First-principles data

Ag2Li2NbO12Ta3 (R3)
functional: SevenNet-0 (machine-learned potential)
atomic volume: 12.0 Å³ per atom

SeTeZn2 (P3m1)
functional: vdW-DF-C09
atomic volume: 25.3 Å³ per atom

Co2Mn3Ni (P4/mmm)
functional: MEAM (force field)
atomic volume: 11.5 Å³ per atom

LuAlO3 (R3m)
functional: GGA-PBE
atomic volume: 11.6 Å³ per atom

Pb3V (Pm-3n)
functional: r2SCAN+rVV10
atomic volume: 26.5 Å³ per atom

CoO4Sb (I-4m2), ε_biax = +1.6% in the (100) plane
functional: GGA-PBEsol
atomic volume: 12.2 Å³ per atom

SeTl (P63/mmc), ε_biax = +1% in the (0001) plane
functional: GGA-PBE
atomic volume: 34.6 Å³ per atom
observed: unstrained SeTl (I4/mcm): volume 28.02 Å³/atom (diffraction)

NaO6ScZr2 (Amm2)
functional: MACE-MPA-0 (machine-learned potential)
atomic volume: 14.6 Å³ per atom

CdMgS4Zn2 (P3m1), ε_biax = -0.5% in the (0001) plane
functional: GGA-PBEsol
atomic volume: 21.2 Å³ per atom

TiAl3 (C2/m)
functional: EAM (force field)
atomic volume: 16.4 Å³ per atom

Pb3Si (P-6m2)
functional: r²SCAN
atomic volume: 28.8 Å³ per atom

C2HfTa (P4/mmm)
functional: LDA
atomic volume: 11.3 Å³ per atom

N3TaVW (Amm2)
functional: PET-OMAD-S (machine-learned potential)
atomic volume: 9.8 Å³ per atom

AgLi3 (Fm-3m)
functional: r2SCAN+D4
atomic volume: 16.4 Å³ per atom

N3Nb2Ta (Immm)
functional: GGA-PBE
atomic volume: 10.8 Å³ per atom

Ga2AsSb (Pmm2)
functional: GGA-PBEsol
atomic volume: 25.5 Å³ per atom

Ni3Al (Fm-3m), at 12 GPa
functional: LDA
atomic volume: 10.1 Å³ per atom

AgCuSe (Cmcm), 5 GPa
functional: GGA-PBEsol
remark: doubtful
atomic volume: 17.1 Å³ per atom
observed: AgCuSe (Pmmn) at ambient pressure: volume 17.57 Å³/atom (diffraction)

Al5As2P3 (I-4m2), ε_biax = -2.25% in the (110) plane
functional: PET-OMat-S+D3(BJ) (machine-learned potential)
atomic volume: 20.7 Å³ per atom

O4TiV (Cmmm), ε_biax = +0.5% in the (010) plane
functional: GGA-PBEsol
atomic volume: 10.1 Å³ per atom

S2SeSn4Te (C2/m)
functional: r²SCAN
atomic volume: 27.0 Å³ per atom

NbRe (Cmmm)
functional: BLYP
atomic volume: 17.0 Å³ per atom

CrS4V (P-6m2)
functional: vdW-DF-C09
atomic volume: 15.9 Å³ per atom

Ga2Ru3Sb2 (C2/m)
functional: PET-OMat-S (machine-learned potential)
atomic volume: 19.1 Å³ per atom

Hf2NS (Pmm2)
functional: MS2
atomic volume: 14.3 Å³ per atom

tetragonal SrHfO3 (I4/mcm), -1.5% biaxial strain in the (001) plane
functional: GGA-PBEsol
atomic volume: 13.2 Å³ per atom

Co2NiRuSi8 (R3m), ε_biax = +1.5% in the (0001) plane
functional: GGA-PBE
atomic volume: 13.7 Å³ per atom

cubic Br6K2Te (Fm-3m)
functional: PET-OMAD-S (machine-learned potential)
atomic volume: 33.3 Å³ per atom
observed: volume 34.47 Å³/atom (diffraction)

MgO4Zn3 (P3m1), ε_biax = -2.4% in the (0001) plane
functional: rigid-ion Morse (force field)
atomic volume: 11.5 Å³ per atom

KLaO6Ru2 (Amm2), ε_biax = +1.5% in the (001) plane
functional: r2SCAN+rVV10
atomic volume: 12.3 Å³ per atom

Ba2SrTi3O9 (P4mm)
functional: PET-OMAD-S (machine-learned potential)
atomic volume: 12.4 Å³ per atom

Au2Ag3Pd3 (P4mm)
functional: EAM (force field)
atomic volume: 16.0 Å³ per atom